Calculated properties

r²SCAN+D3(BJ) predicts that trigonal WSeTe in P-3m1 (+2% isotropic strain within the (0001) plane) (remark: without LO-TO splitting) has a top zone-centre optical mode of 279 cm-1. DFT (PBEsol) gives hexagonal YbC6 in P63/mmc (-0.75% isotropic strain within the (0001) plane) (remark: without LO-TO splitting) a top zone-centre optical mode of 1544 cm-1. Experimentally, unstrained YbC6 (stage-1 graphite intercalation compound, P63/mmc) has a highest zone-centre phonon of 1515 cm⁻¹ (300 K, micro-Raman). PET-MAD-S 1.6 (machine-learned potential) gives PtBi2 in P31m an E − E(Pa-3) of 55.79 meV per atom. DFT (PBEsol) gives monoclinic In2GaSb3 in Cm a mean Sb-site bond distance (CN = 4) of 2.767 Å. HSE06@PBE predicts that rock-salt lithium chloride in Fm-3m (under uniaxial strain of +0.8% in the [001] direction) has a calculated lowest direct bandgap of 7.834 eV. Experimentally, unstrained LiCl (rock salt, Fm-3m) has a band gap of 9.4 eV (mostly low-temperature values). DFT (PBEsol) gives monoclinic Au2Ag3Pd3In2 in Pm (Pm ordering, 29% unlike pairs) a mean atomic volume of 17.0 A^3/atom. DFT (LDA) gives SnTe in Cmcm (-1.5% uniaxial strain along [100]) a density of states within about 0.2 eV of the Fermi energy of 0.035 states/eV per atom. DFT (PBE) gives tetragonal Zr4Cr2C3N3 in P4mm (antiferromagnetic order between adjacent (100) planes) a density of states within about 0.4 eV of the Fermi energy of 0.357 states/eV per atom, a spin polarisation near the Fermi level of -6.74 %, a maximum spin magnetic moment on a single atom of 2.449 Bohr magnetons and an energy relative to the FM-initialized state of -26.74 meV per Cr atom. PET-OMat-S (machine-learned potential) gives trigonal Nb3VC2 in P3m1 (under +3.6% shear between [0001] and [11-20]) an E_strained − E_unstrained of 3.043 meV per atom and a shearing stress (τ) of 2.073 GPa. DFT (r2SCAN) predicts that hexagonal aluminum nitride in P-6m2 (P = 3 GPa) (remark: without LO-TO splitting) has a top zone-centre optical mode of 400 cm-1. In the lab, AlN (F-43m) shows a highest zone-centre phonon of 646 cm⁻¹ (film, infrared spectroscopic ellipsometry). SevenNet-0 (machine-learned potential) gives SnSiO4 in Cmmm a mean atomic volume of 10.2 A^3/atom. DFT (PBEsol) predicts that Ni2Ga3 in P-3m1 has a mass per unit volume of 8.027 g/cm³, a mean nearest-neighbor separation of 2.417 Å, a cell length a of 4.006 Å, a unit-cell edge length c of 4.860 Å and an average Ga-site bond length (first coordination sphere) of 2.606 Å. Experimentally, it has a = 4.054, c = 4.882 Å (β', trigonal or hexagonal). DFT (LDA) gives tetragonal Si2CGe in P-4m2 a density of states within about 0.2 eV of the Fermi energy of 0.202 states/eV per atom. DFT (PBE) gives fluorite-type nickel disilicide a mean atomic volume of 13.5 A^3/atom. In the lab, it shows a volume of 13.17 Å³/atom (diffraction). PET-OMAD-S (machine-learned potential) predicts that YGa2N3 in P-3m1 has a C44 of 80.33 GPa, a VRH Poisson's ratio of 0.316, a longitudinal wave velocity of the polycrystalline aggregate of 6.487 km/s, a vt (polycrystal) of 3.364 km/s and a Debye temperature from elastic wave velocities of 503.8 K. rev-vdW-DF2 predicts that orthorhombic SnPbO2 in Cmc21 (P = 1 GPa) has an average electron effective mass of 0.28 m_e. DFT (r2SCAN) predicts that tetragonal NiAgIn4 in I422 (+0.5% isotropic strain within the (001) plane) has a mean atomic volume of 20.3 A^3/atom. DFT (PBE) gives hexagonal lithium peroxide (under uniaxial strain of +1.6% in the [11-20] direction) a static k value of 10.5. DFT (PBE) gives tetragonal lead scandium niobate in P4/mmm a mean atomic volume of 13.9 A^3/atom. DFT (r2SCAN) gives hexagonal HfRe2 in P63/mmc a lowest optical-branch frequency at the BZ center (negative for an imaginary mode) of 73.54 cm-1. DFT (r2SCAN) predicts that trigonal CdSiCS in P3m1 has an average electron effective mass of 0.31 m_e. DFT (PBEsol) gives tetragonal SrPbTi2O6 in P4/mmm (-2% isotropic strain within the (001) plane) (remark: doubtful) an average electron effective mass of 0.57 m_e. SevenNet-l3i5 (machine-learned potential) gives antiperovskite tetracobalt nitride (constrained to the Mn4N lattice) a Voigt–Reuss–Hill shear modulus of 45.00 GPa, a Hill-averaged Young's modulus of 125.5 GPa, a C11 of 261.1 GPa, a C12 of 165.2 GPa, a C44 of 43.15 GPa and a VRH Poisson's ratio of 0.394. PBE+D3(BJ) gives hexagonal Al2SeS in P-6m2 (-1.6% isotropic strain within the (0001) plane) a lowest optical-branch frequency at the BZ center (negative for an imaginary mode) of 25.36 cm-1. DFT (LDA) gives orthorhombic BaPbZr2O6 in Cmmm a ΔHf of -3.22 eV/atom. DFT (PBEsol) predicts that tetragonal SrSnHf2O6 in P4/mmm (remark: doubtful) has an average electron effective mass of 0.47 m_e. DFT (PBE) gives trigonal CSi3O8 in P3 an orientationally averaged effective hole mass (harmonic average) of 1.791 m_e. MACE-MPA-0 (machine-learned potential) gives TaCo2Cu in P3m1 a B0 of 142 GPa. DFT (r2SCAN) predicts that monoclinic Ti4Ta3VC8 in C2/m (+2.4% strain along [001], no Poisson relaxation) has an E_strained − E_unstrained of 9.970 meV per atom and a stress along the uniaxial loading direction (positive for tension) of 12.71 GPa. DFT (LDA) gives AlSb in F-43m a VRH Poisson's ratio of 0.270, a Vickers hardness predicted by an empirical model of 4.609 GPa, a longitudinal wave velocity of the polycrystalline aggregate of 4.754 km/s, a vt (polycrystal) of 2.669 km/s and a Debye temperature from elastic wave velocities of 288.4 K. Experimentally, AlSb (F-43m) has a Poisson's ratio of 0.33 (zincblende), a Knoop hardness of 400 kgf/mm², a longitudinal speed of sound of 4.85 km/s (298 K), a transverse speed of sound of 2.84 km/s and a Debye temperature of 292 K (referred to 0 K). DFT (PBE) predicts that Pb2HfSnO6 in Fm-3m has a calculated electronic band gap of 2.52 eV. MACE-MPA-0 (machine-learned potential) predicts that trigonal Ta3Nb3V2N8 in P3m1 has a C44 of 65.72 GPa, a VRH Poisson's ratio of 0.330, a longitudinal wave velocity of the polycrystalline aggregate of 6.874 km/s, a vt (polycrystal) of 3.461 km/s and a Debye temperature from elastic wave velocities of 528.4 K.